Hf$_{3}$P in #86 | r²SCAN | cell volume per atom: 18.9 Å³ per atom
RbCeTe$_{2}$(10$\bar{1}$1) slab in #166 | r²SCAN | γ$_{surf}$: 0.42 J/m^2
ZrCrSi in #62, no spin | r²SCAN | cell volume per atom: 15.4 Å³ per atom
Cs$_{2}$GeO$_{2}$(011) slab in #2 | r²SCAN+rVV10 | γ$_{surf}$: 0.19 J/m^2
Ti8Nb4Ge8H in Pm, no spin | r²SCAN | formation energy: -0.68 eV per atom
YZn$_{3}$P$_{3}$(10$\bar{1}$0) slab in #194 | r²SCAN | γ$_{surf}$: 0.66 J/m^2
magnesium disulfate (MgS$_{2}$O$_{7}$) in #2, (101) facet | r²SCAN | γ$_{surf}$: 0.34 J/m^2
Ta4NbGe3 in I4/mcm | r²SCAN | formation energy: -0.44 eV per atom
Fe$_{2}$Zn$_{5}$ in #156 | r²SCAN | cell volume per atom: 13.6 Å³ per atom
Ti4NiAg in P4/mmm | r²SCAN (remark: the magnetic order is undecided) | magnetization M: 0.00 μB per atom
LiLaSb in #129 | r²SCAN+rVV10 | magnetization M: 0.00 μB per atom
BaCuSn3 in Cmmm, (131) surface | r²SCAN (remark: on (131), N next to Ba, H to Ba and Sn) | dissociation barrier of adsorbed NH$_{3}$ (r2SCAN): 1.31 eV | ΔE‡_diss from NH$_{3}$(g) (r²SCAN): 0.67 eV | E$_{TS}$(NH$_{3}$ dissociation, r²SCAN): 0.669 eV
Mg$_{3}$InGaO$_{6}$(01$\bar{1}$2) slab in #160 | r²SCAN (remark: may be polar) | γ$_{surf}$: 1.61 J/m^2
Ni$_{4}$Ga$_{3}$Si in #146 | r²SCAN | ω$_{max}$(Γ) without LO-TO splitting: 397 1/cm
IrO2 in P42/mnm | GGA-PBEsol | cell volume per atom: 10.5 Å³ per atom [measured: volume 10.68 Å³/atom (diffraction)]
CsGaH3 in C2/m | r²SCAN | cell volume per atom: 19.8 Å³ per atom
Ba$_{2}$V$_{2}$O$_{5}$ in #123 | r²SCAN | cell volume per atom: 13.9 Å³ per atom
La$_{4}$Au$_{4}$O$_{11}$(OH) in #1 | r²SCAN | cell volume per atom: 14.6 Å³ per atom
Li$_{2}$PdP$_{2}$O$_{7}$ in #74 | r²SCAN+rVV10 | magnetization M: 0.00 μB per atom
cubic lead hafnium oxide(100) slab | r²SCAN (remark: perhaps lowered by a distortion) | γ$_{surf}$: 1.07 J/m^2
Hg$_{2}$Ir$_{2}$O$_{7}$ in #227 | r²SCAN+rVV10 (remark: the magnetic order is undecided) | largest site-resolved magnetic moment: 0.22 μB | J$_{s}$: 0.10 T | magnitude of the spin polarisation of the Fermi-level density of states: 1 % | energy of the lowest non-ferromagnetic order relative to the ferromagnetic state: -1 meV per magnetic atom
β-strontium carbodiimide(01$\bar{1}$2) slab | r²SCAN+rVV10 | γ$_{surf}$: 0.51 J/m^2
NbGe in Pnma | r²SCAN | ρ: 8.24 g/cm³ | E$_{hull}$ (compound itself excluded from the hull): 188 meV atom⁻¹ | cohesive energy per atom: 5.43 eV per atom | DOS at the Fermi level: 0.74 per eV per atom
Pt3Be2Zn in P4/mmm, (001) surface | r²SCAN (remark: on (001), S next to Zn, H to Pt) | dissociation barrier of adsorbed H$_{2}$S (r2SCAN): 0.20 eV | r2SCAN energy of H$_{2}$S fragments coadsorbed on neighboring sites: -1.79 eV | E$_{TS}$(H$_{2}$S dissociation, r²SCAN): -0.206 eV